Computed values

Compound	Space group	Functional	Remark	Cell volume per atom [Å^3/atom]	experiment
thallium bismuth telluride (TlBiTe₂)	R3̄m	revPBE+D3	-	33.8	-
matlockite-type SrClF	-	r2SCAN0	-	19.6	volume 19.74 Å³/atom (diffraction)
delafossite CuAlO₂	R3̄m	B3LYP	-	10.2	volume 10.04 Å³/atom (diffraction)
LiClO₄	Pnma	PBE	-	12.8	volume 12.05 Å³/atom (diffraction)
hexagonal La₂O₂S	P3̄m1	r2SCAN	-	20.0	volume 19.70 Å³/atom (diffraction)
potassium indium selenide (KInSe₂)	C2/c	LAK	-	32.7	volume 31.17 Å³/atom (diffraction)
Nb-Ir compound NbIr	P4/mmm	B3LYP	-	16.2	volume 15.68 Å³/atom (diffraction)
La-Ni compound LaNi	Cmcm	optB88-vdW	-	22.7	-
Er-Au compound ErAu₂	I4/mmm	OFR2	-	19.8	volume 19.94 Å³/atom (diffraction)
tetragonal SrC₂	I4/mmm	BEEF-vdW	-	19.6	volume 19.09 Å³/atom (diffraction)
B2 YAu	Pm3̄m	PBEsol	-	22.4	volume 22.54 Å³/atom (diffraction)
Cs2AgBiBr6	Fm-3m	r2SCAN-L	-	36.5	-
monticellite (CaMgSiO₄)	Pnma	AM05	-	12.2	volume 12.24 Å³/atom (diffraction)
rutile NiF₂	-	PBE+D3	D3 may have made this false	11.3	volume 11.11 Å³/atom (diffraction)
Sr₂CdGe₂OS₆	P4̄2₁m	vdW-DF-cx	-	23.7	-
Li₂B₄O₇	I4₁cd	vdW-DF2	-	9.5	volume 8.89 Å³/atom (diffraction)